When polar orthorhombic (Pca21) HfO2 with Al on 6.25% of the cation sites and Nb on 6.25% of the cation sites (stress-free, one quasi-random Hf28Al2Nb2O64 cell, uniform polarization reversal with the polar and spacer layers swapping roles) is calculated with HSE06 on r²SCAN+rVV10 geometries, the calculated band gap (at the transition state) is 4.96 eV.

When calcium-doped ZrO₂, antipolar orthorhombic phase (Pbca), 3.12% of cation sites doped, 1.56% of oxygen sites vacant as compensation (lattice-matched to the polar phase's (111) plane under -3% biaxial strain, own minimum-energy orientation, cation disorder from a single Zr₃₁CaO₆₃ SQS) is calculated with HSE06 on r²SCAN+rVV10 geometries (remark: not checked against measurements), the calculated band gap (counting any defect levels) is 5.28 eV.

We ran HSE06 on tetragonal (P42/nmc) HfO2 with N on 6.25% of the anion sites and compensating vacancies on 3.12% of the O sites (stress-free, Hf32O58N4 cell) (remark: not checked against measurements; the tetragonal cell is distorted, and is tetragonal only on average) and found that its calculated band gap (counting any defect levels) is 5.28 eV.

We ran LDA on orthorhombic HfSrO₃ (space group Pnma) (remark: this method missed its lab check) and found that its calculated band gap is 4.14 eV. When HfSrO3 (Pnma) is measured, the band gap is 6.1 eV (film, spectroscopic ellipsometry).

We ran r2SCAN on wurtzite AlN with Ga on 12.5% of the cation sites and Gd on 12.5% of the cation sites (stress-free, one quasi-random Al36Ga6Gd6N48 cell) (remark: the same calculation in HSE06 missed its lab check; 4f levels left out) and found that its calculated band gap (counting any defect levels) is 3.54 eV.

We ran r²SCAN+rVV10 on Sr₃Ti₂O₇:La,Sc (RP structure, 1 La_Sr and 1 Sc_Ti per 2 f.u.) (lowest-energy configuration found, zero stress, space group P1) (remark: not checked against measurements) and found that its calculated band gap is 2.15 eV.

When the 180° polarization domain wall on (11-20) in wurtzite-structure InN (armchair inversion domain wall, biaxial strain of -2% normal to the polar axis) is calculated with HSE06 on r²SCAN+rVV10 geometries (remark: not checked against measurements; small changes of the gap are unreliable), the calculated band gap (of a single domain, on the supercell's k-mesh) is 0.71 eV, the calculated band gap (with the walls, on the supercell's k-mesh) is 0.78 eV, the valence band edge relative to a single domain's is 0.00 eV and the conduction band edge relative to a single domain's is 0.06 eV.

When wurtzite Al0.67Sc0.33N with Hf on 18.8% of the cation sites and compensating vacancies on 6.25% of the cation sites (stress-free, one quasi-random Al20Sc16Hf9N48 cell) is calculated with HSE06 on r²SCAN+rVV10 geometries (remark: this method missed its lab check), the calculated band gap (counting any defect levels) is 2.80 eV.

We ran HSE06 on r²SCAN+rVV10 geometries on polar orthorhombic (Pca21) HfO₂ with Sr on 3.12% of the cation sites and compensating vacancies on 1.56% of the O sites (lattice-matched to the polar phase's (001) plane under 0% biaxial strain, own minimum-energy orientation, cation disorder from a single Hf₃₁SrO₆₃ SQS) (remark: not checked against measurements) and found that its calculated band gap (counting any defect levels) is 5.29 eV.

When non-polar orthorhombic (Pbcn) HfO2 with Pb on 3.12% of the cation sites and compensating vacancies on 1.56% of the O sites (stress-free, one quasi-random Hf31PbO63 cell) is calculated with r²SCAN+rVV10 (remark: not checked against measurements), the calculated band gap (counting any defect levels) is 3.91 eV.

When Al-doped wurtzite Zn₀.₆₇Mg₀.₃₃O with Al on 12.5% of cation sites and charge-compensating vacancies on 6.25% of cation sites (cell and ions relaxed to zero stress, single Zn₂₃Mg₁₆Al₆O₄₈ SQS cell) is calculated with HSE06 (remark: this method missed its lab check), the calculated band gap (counting any defect levels) is 3.12 eV.

We ran r²SCAN+rVV10 on the tetragonal P42/nmc phase of HfO₂ with La (6.25% of cation sites) and Al (6.25% of cation sites), charge-balanced by vacancies on 3.12% of the O sublattice (cell and ions relaxed to zero stress, single Hf₂₈La₂Al₂O₆₂ SQS cell) (remark: not checked against measurements; the tetragonal cell is distorted, and is tetragonal only on average) and found that its calculated band gap (counting any defect levels) is 4.54 eV.

We ran HSE06 on r²SCAN+rVV10 geometries on polar orthorhombic (Pca21) Hf0.5Zr0.5O2 with Ca on 3.12% of the cation sites and compensating vacancies on 1.56% of the O sites ((001) film at -3% biaxial strain, one quasi-random Zr16Hf15CaO63 cell, uniform polarization reversal with the polar and spacer layers swapping roles) and found that its calculated band gap (at the transition state) is 5.36 eV.

We ran HSE06 on r²SCAN+rVV10 geometries on a parallel bilayer of MgCl2 on H-MoTe2 in AbA CaB stacking (atomic planes listed from the bottom, A/B/C for anions, layers strained to share one in-plane unit cell) (remark: not checked against measurements) and found that its calculated band gap is 1.44 eV.

When rutile TiO2 with 2 Al for Ti and 1 O vacancy in 8 formula units (lowest arrangement found, (101) film strained 50% of the way to the lattice of MoO2, space group P1) is calculated with HSE06 on r²SCAN+rVV10 geometries (remark: not checked against measurements), the calculated band gap is 3.78 eV.

We ran HSE06 on r²SCAN+rVV10 geometries on antiparallel bilayer HfS₂ with AbC AcB stacking (biaxially strained by +2%, stacking written from the bottom layer up, anion sites capitalized) (remark: not checked against measurements) and found that its calculated band gap is 2.29 eV.

When sphalerite-type GaN with Mg and Si occupying 4.17% and 4.17% of the cation sublattice, respectively (cell and ions relaxed to zero stress, single Ga₄₄Mg₂Si₂N₄₈ SQS cell) is calculated with r²SCAN+rVV10 (remark: the same calculation in HSE06 missed its lab check), the calculated band gap (counting any defect levels) is 1.98 eV.

When antipolar orthorhombic (Pbca) ZrO2 with Ce on 6.25% of the cation sites, with the dopants filling adjacent cation planes in turn, normal to the polar phase's c axis (Zr₃₀Ce₂O₆₄ supercell, zero stress) is calculated with PBEsol (remark: not checked against measurements), the calculated band gap (counting any defect levels) is 2.23 eV.

When the tetragonal P42/nmc phase of Hf₀.₅Zr₀.₅O₂ with Y (6.25% of cation sites) and Gd (6.25% of cation sites), charge-balanced by vacancies on 3.12% of the O sublattice (cell and ions relaxed to zero stress, single Hf₁₄Zr₁₄Y₂Gd₂O₆₂ SQS cell) is calculated with HSE06 on r²SCAN+rVV10 geometries (remark: not checked against measurements; the tetragonal cell is distorted, and is tetragonal only on average; nearer to cubic than to tetragonal; 4f levels left out), the calculated band gap (counting any defect levels) is 5.60 eV.

When iron-doped Hf₀.₅Zr₀.₅O₂, antipolar orthorhombic phase (Pbca), 18.8% of cation sites doped, 4.69% of oxygen sites vacant as compensation (cell and ions relaxed to zero stress, single Hf₁₃Zr₁₃Fe₆O₆₁ SQS cell) is calculated with LDA (remark: not checked against measurements), the calculated band gap (counting any defect levels) is 0.12 eV.

We ran r2SCAN on layered hexagonal (held flat) GaN with compensating vacancies on 4.17% of the cation sites and compensating vacancies on 4.17% of the N sites (stress-free, Ga46N46 cell) (remark: the same calculation in HSE06 missed its lab check) and found that its calculated band gap (counting any defect levels) is 0.80 eV.

We ran r²SCAN+rVV10 on an AbC BcA-stacked parallel SnS₂ bilayer (anion positions in capital letters, lowest atomic plane first) (remark: not checked against measurements) and found that its calculated band gap is 1.74 eV.

We ran HSE06 on r²SCAN+rVV10 geometries on antipolar orthorhombic Pbca ZrO₂ with an uncompensated oxygen-vacancy concentration of 3.12% of O sites (Zr₃₂O₆₂ supercell, zero stress) (remark: not checked against measurements) and found that its calculated band gap (counting any defect levels) is 1.92 eV.

We ran HSE06 on r²SCAN+rVV10 geometries on o-HfO₂ (Pca2₁, polar) ((011)-oriented layer strained biaxially by -2%, whole-crystal polarization flip by way of the tetragonal polymorph) and found that its calculated band gap (at the transition state) is 6.38 eV.

We ran HSE06 on r²SCAN+rVV10 geometries on P42/nmc-phase Hf₀.₅Zr₀.₅O₂ whose cation sites are 6.25% Ca and whose O sites are 3.12% vacant, the vacancies compensating the dopant (cell and ions relaxed to zero stress, single Hf₁₅Zr₁₅Ca₂O₆₂ SQS cell) (remark: not checked against measurements; the tetragonal cell is distorted, and is tetragonal only on average) and found that its calculated band gap (counting any defect levels) is 5.60 eV.

When α-PbO₂-like TiO₂ with 2 Ti → Al and 1 O vacancy per 8-formula-unit cell (stress-free P1 structure, one SQS configuration) is calculated with HSE06 on r²SCAN+rVV10 geometries (remark: not checked against measurements; the α-PbO2-type cell's phonons weren't tested), the calculated band gap is 4.22 eV.

When hexagonal 4H-BaCeO₃ (fully relaxed, space group P31c) is calculated with HSE06 on r²SCAN+rVV10 geometries (remark: not checked against measurements; the 4H hexagonal cell's phonons weren't tested), the calculated band gap is 4.03 eV.

When CuH (space group P63mc) is calculated with optB88-vdW//rev-vdW-DF2 (remark: on a k-mesh that can miss the band edges), the calculated band gap is 0.62 eV.

We ran HSE06 on r²SCAN+rVV10 geometries on wurtzite Ga0.75Sc0.25N with La on 16.7% of the cation sites (stress-free, one quasi-random Ga28Sc12La8N48 cell, uniform polarization reversal through the layered hexagonal structure) and found that its calculated band gap (at the transition state) is 2.21 eV.

When Yb-substituted wurtzite GaN (4.17% cation-site substitution) (σ = 0, Ga₄₆Yb₂N₄₈ SQS (one configuration), lowest path found for P reversal of 48 f.u., no constraint on the path) is calculated with HSE06 on r²SCAN+rVV10 geometries (remark: 4f levels left out), the calculated band gap (at the transition state) is 3.03 eV.

We ran HSE06 on (Lu, Nb) co-doped monoclinic HfO₂ (P21/c) with 3.12% Lu and 3.12% Nb on the cation sites (cell and ions relaxed to zero stress, single Hf₃₀LuNbO₆₄ SQS cell) (remark: not checked against measurements) and found that its calculated band gap (counting any defect levels) is 4.58 eV.

When a 4-layer stack of BN in Ab Ba Ab Ba stacking (anion positions in capital letters, lowest atomic plane first) is calculated with HSE06 on r²SCAN+rVV10 geometries (remark: not checked against measurements), the calculated band gap is 5.61 eV.